## Hf2ZrSiO8 (Cm), at 7.5 GPa
PBE results
unit-cell parameter a: 14.43 angstrom
lattice parameter b: 3.191 angstrom
cell parameter along the c axis: 6.163 angstrom
D_calc: 7.079 g/cm³
mean nearest-neighbor separation: 1.881 angstrom
shortest bond length from Si to its first coordination sphere: 1.672 angstrom

## LiZrPt2 (Fm-3m, cubic), under an applied pressure of 4 GPa
PBEsol results
unit-cell parameter a: 6.292 angstrom
D_calc: 13.02 g/cm³
mean nearest-neighbor separation: 2.724 angstrom
shortest bond length from Zr to its first coordination sphere: 2.724 angstrom
distance from Zr to its farthest first-shell neighbor: 2.724 angstrom
dilatation ΔV/V: -2.413 %

## InGaSe2 (R3m, rhombohedral), ε_biax = +2% in the (0001) plane
PBE+D3(BJ) results
unit-cell parameter a: 3.971 angstrom
cell parameter along the c axis: 23.99 angstrom
D_calc: 5.207 g/cm³
mean nearest-neighbor separation: 2.586 angstrom
shortest bond length from In to its first coordination sphere: 2.620 angstrom
distance from In to its farthest first-shell neighbor: 2.643 angstrom

## TiVO4 (Cmmm, orthorhombic), ε_[001] = +1.5%, uniaxial
PBE results
unit-cell parameter a: 6.484 angstrom
lattice parameter b: 6.545 angstrom
cell parameter along the c axis: 2.949 angstrom
D_calc: 4.320 g/cm³
mean nearest-neighbor separation: 1.948 angstrom
shortest bond length from Ti to its first coordination sphere: 1.956 angstrom

## YScIn2N4 (Fmmm, orthorhombic), ε_[010] = +1.5%, uniaxial
PBE results
unit-cell parameter a: 6.638 angstrom
lattice parameter b: 9.686 angstrom
cell parameter along the c axis: 13.17 angstrom
D_calc: 6.584 g/cm³
mean nearest-neighbor separation: 2.323 angstrom
shortest bond length from N to its first coordination sphere: 2.304 angstrom

## TiSnS3Se (P3m1)
r2SCAN+D3(BJ) results
unit-cell parameter a: 3.590 angstrom
cell parameter along the c axis: 11.78 angstrom
D_calc: 4.319 g/cm³
mean nearest-neighbor separation: 2.523 angstrom

## LaGaO3 (Pm-3m), at 6 GPa
PBEsol results
unit-cell parameter a: 3.831 angstrom
D_calc: 7.581 g/cm³
mean nearest-neighbor separation: 2.074 angstrom
shortest bond length from Ga to its first coordination sphere: 1.915 angstrom
distance from Ga to its farthest first-shell neighbor: 1.915 angstrom
dilatation ΔV/V: -2.850 %
experiment: LaGaO3 (perovskite, Pnma) at ambient pressure: density = 7.208 g/cm³ (from unit-cell volume)

## IrNi3Ge2Si2 (Pm), +3% biaxial strain in the (100) plane
PBEsol results
unit-cell parameter a: 5.126 angstrom
lattice parameter b: 3.514 angstrom
cell parameter along the c axis: 6.020 angstrom
D_calc: 8.724 g/cm³
mean nearest-neighbor separation: 2.346 angstrom
shortest bond length from Ge to its first coordination sphere: 2.369 angstrom

## Rb2Zn3GeAs4 (C222, orthorhombic)
PBEsol results
unit-cell parameter a: 5.756 angstrom
lattice parameter b: 14.56 angstrom
cell parameter along the c axis: 5.748 angstrom
D_calc: 5.099 g/cm³
mean nearest-neighbor separation: 2.728 angstrom

## ZrRuN2 (R-3m), +2% biaxial strain in the (0001) plane
PBE results
unit-cell parameter a: 3.384 angstrom
cell parameter along the c axis: 13.25 angstrom
D_calc: 8.350 g/cm³
mean nearest-neighbor separation: 2.224 angstrom
shortest bond length from N to its first coordination sphere: 2.202 angstrom
distance from N to its farthest first-shell neighbor: 2.289 angstrom

## α-MgCl2 (R-3m), +1.2% biaxial strain in the (0001) plane
PBE+D3(BJ) results
unit-cell parameter a: 3.660 angstrom
cell parameter along the c axis: 17.44 angstrom
D_calc: 2.344 g/cm³
mean nearest-neighbor separation: 2.513 angstrom
shortest bond length from Mg to its first coordination sphere: 2.513 angstrom
distance from Mg to its farthest first-shell neighbor: 2.513 angstrom
experiment: unstrained MgCl2 (R-3m): a = 3.595, c = 17.59 Å (diffraction); unstrained MgCl2 (hexagonal, R-3m): density = 2320 kg/m³ (298 K)

## Nb3VO8 (Cmmm), -1% uniaxial strain along [010]
r2SCAN results
remark: not the ground state
unit-cell parameter a: 6.699 angstrom
lattice parameter b: 6.700 angstrom
cell parameter along the c axis: 6.097 angstrom
D_calc: 5.555 g/cm³
mean nearest-neighbor separation: 1.992 angstrom
shortest bond length from O to its first coordination sphere: 1.963 angstrom

## MgAgP (Pnma, orthorhombic), ε_biax = +1.5% in the (001) plane
PBE results
unit-cell parameter a: 6.950 angstrom
lattice parameter b: 4.055 angstrom
cell parameter along the c axis: 7.666 angstrom
D_calc: 5.017 g/cm³
mean nearest-neighbor separation: 2.568 angstrom
shortest bond length from P to its first coordination sphere: 2.534 angstrom

## ZrAlFe4 (Pmma, orthorhombic), without spin polarization
PBEsol results
unit-cell parameter a: 4.730 angstrom
lattice parameter b: 4.677 angstrom
cell parameter along the c axis: 6.702 angstrom
D_calc: 7.651 g/cm³
mean nearest-neighbor separation: 2.404 angstrom

## NaNbO2S (P4/mmm, tetragonal), under an applied pressure of 10 GPa
PBEsol results
unit-cell parameter a: 3.849 angstrom
cell parameter along the c axis: 4.825 angstrom
D_calc: 4.181 g/cm³
mean nearest-neighbor separation: 2.181 angstrom
shortest bond length from Na to its first coordination sphere: 2.721 angstrom
distance from Na to its farthest first-shell neighbor: 2.721 angstrom

## Mn2PBr (R3m), at 1.5 GPa
rev-vdW-DF2 results
unit-cell parameter a: 3.439 angstrom
cell parameter along the c axis: 21.71 angstrom
D_calc: 4.947 g/cm³
mean nearest-neighbor separation: 2.364 angstrom
shortest bond length from P to its first coordination sphere: 2.193 angstrom
distance from P to its farthest first-shell neighbor: 2.193 angstrom

## Te2MoO9 (P-3m1, trigonal), under an applied pressure of 3 GPa
PBEsol results
unit-cell parameter a: 5.324 angstrom
cell parameter along the c axis: 6.516 angstrom
D_calc: 5.139 g/cm³
mean nearest-neighbor separation: 1.878 angstrom
shortest bond length from O to its first coordination sphere: 1.875 angstrom
distance from O to its farthest first-shell neighbor: 1.889 angstrom

## Sr2Pb2ZrSnTi2O12 (I4mm, tetragonal), ε_biax = -1% in the (110) plane
PBEsol results
unit-cell parameter a: 5.643 angstrom
cell parameter along the c axis: 16.12 angstrom
D_calc: 7.037 g/cm³
mean nearest-neighbor separation: 2.089 angstrom
shortest bond length from Ti to its first coordination sphere: 1.813 angstrom
distance from Ti to its farthest first-shell neighbor: 2.025 angstrom

## PbSi3C2Ge2 (P3m1, trigonal), under an applied pressure of 6 GPa
rev-vdW-DF2 results
unit-cell parameter a: 3.134 angstrom
cell parameter along the c axis: 14.66 angstrom
D_calc: 6.134 g/cm³
mean nearest-neighbor separation: 2.133 angstrom
avg. 1NN shell distance (Pb site): 2.410 angstrom

## LuScTi2O7 (C2, monoclinic)
r2SCAN results
unit-cell parameter a: 6.491 angstrom
lattice parameter b: 9.087 angstrom
cell parameter along the c axis: 5.202 angstrom
D_calc: 4.705 g/cm³
mean nearest-neighbor separation: 1.888 angstrom

## CsCl-type CsBr (Pm-3m, cubic), under an applied pressure of 3 GPa
r2SCAN results
unit-cell parameter a: 4.134 angstrom
D_calc: 5.002 g/cm³
mean nearest-neighbor separation: 3.580 angstrom
shortest bond length from Br to its first coordination sphere: 3.580 angstrom
distance from Br to its farthest first-shell neighbor: 3.580 angstrom
dilatation ΔV/V: -12.69 %
experiment: CsBr (CsCl type, Pm-3m) at ambient pressure: a = 4.295 Å (powder, 301 K, X-ray diffraction); CsBr (Pm-3m) at ambient pressure: density = 4.44 g/cm³ (Tl-activated scintillator)

## ScRh6C2S2 (Pm, monoclinic), ε_biax = +1% in the (100) plane
PBEsol results
unit-cell parameter a: 6.646 angstrom
lattice parameter b: 3.275 angstrom
cell parameter along the c axis: 7.162 angstrom
D_calc: 8.635 g/cm³
mean nearest-neighbor separation: 2.091 angstrom
shortest bond length from Sc to its first coordination sphere: 2.432 angstrom

## ScGaAlInO6 (R3, rhombohedral), ε_[0001] = -1.5%, uniaxial
LDA results
unit-cell parameter a: 5.133 angstrom
cell parameter along the c axis: 13.39 angstrom
D_calc: 5.745 g/cm³
mean nearest-neighbor separation: 1.941 angstrom
shortest bond length from O to its first coordination sphere: 1.897 angstrom
distance from O to its farthest first-shell neighbor: 2.271 angstrom

## W2Co2CuAl3 (Pmmm, orthorhombic), ε_biax = -1.5% in the (100) plane
PBE results
unit-cell parameter a: 3.717 angstrom
lattice parameter b: 3.942 angstrom
cell parameter along the c axis: 7.280 angstrom
D_calc: 9.809 g/cm³
mean nearest-neighbor separation: 2.583 angstrom
shortest bond length from W to its first coordination sphere: 2.581 angstrom

## SrCuHfO4 (I4mm), at 10 GPa
PBEsol results
unit-cell parameter a: 3.706 angstrom
cell parameter along the c axis: 11.68 angstrom
D_calc: 8.154 g/cm³
mean nearest-neighbor separation: 2.018 angstrom
shortest bond length from O to its first coordination sphere: 1.853 angstrom
distance from O to its farthest first-shell neighbor: 2.065 angstrom

## Hf3ZrSe8 (C2/m)
r2SCAN+D3(BJ) results
unit-cell parameter a: 12.38 angstrom
lattice parameter b: 7.511 angstrom
cell parameter along the c axis: 6.500 angstrom
D_calc: 6.913 g/cm³
mean nearest-neighbor separation: 2.664 angstrom
conventional-cell β: 90.01 °

## ZnSnO3 (C2/m, monoclinic)
PBE results
unit-cell parameter a: 13.04 angstrom
lattice parameter b: 3.276 angstrom
cell parameter along the c axis: 6.174 angstrom
D_calc: 6.027 g/cm³
mean nearest-neighbor separation: 1.988 angstrom
conventional-cell β: 104.2 °

## ThRu2Ge2 (I4/mmm, tetragonal), ε_[110] = +1.6%, uniaxial
r2SCAN results
unit-cell parameter a: 4.315 angstrom
cell parameter along the c axis: 9.867 angstrom
D_calc: 10.47 g/cm³
mean nearest-neighbor separation: 2.617 angstrom
shortest bond length from Ge to its first coordination sphere: 2.451 angstrom
distance from Ge to its farthest first-shell neighbor: 2.607 angstrom

## W7Mo (P-4m2)
r2SCAN results
unit-cell parameter a: 5.065 angstrom
cell parameter along the c axis: 5.042 angstrom
D_calc: 17.75 g/cm³
mean nearest-neighbor separation: 2.601 angstrom

## Fe2GeSi (P-6m2, hexagonal), ε_biax = +3% in the (0001) plane
PBEsol results
unit-cell parameter a: 5.014 angstrom
cell parameter along the c axis: 7.527 angstrom
D_calc: 6.455 g/cm³
mean nearest-neighbor separation: 2.383 angstrom
shortest bond length from Ge to its first coordination sphere: 2.401 angstrom
distance from Ge to its farthest first-shell neighbor: 2.507 angstrom

## L12 Pd3Sn, ε_[111] = -0.5%, uniaxial
PBEsol results
unit-cell parameter a: 3.973 angstrom
D_calc: 11.59 g/cm³
mean nearest-neighbor separation: 2.803 angstrom
shortest bond length from Pd to its first coordination sphere: 2.803 angstrom
distance from Pd to its farthest first-shell neighbor: 2.816 angstrom
mean transverse strain ε_trans: 0.152 %
experiment: unstrained Pd3Sn (Pm-3m): a = 3.976 Å (diffraction)

## BaCaMg4As4 (P2/m), -2.4% biaxial strain in the (001) plane
PBEsol results
unit-cell parameter a: 7.201 angstrom
lattice parameter b: 4.299 angstrom
cell parameter along the c axis: 7.743 angstrom
D_calc: 3.979 g/cm³
mean nearest-neighbor separation: 2.729 angstrom
shortest bond length from Ba to its first coordination sphere: 3.178 angstrom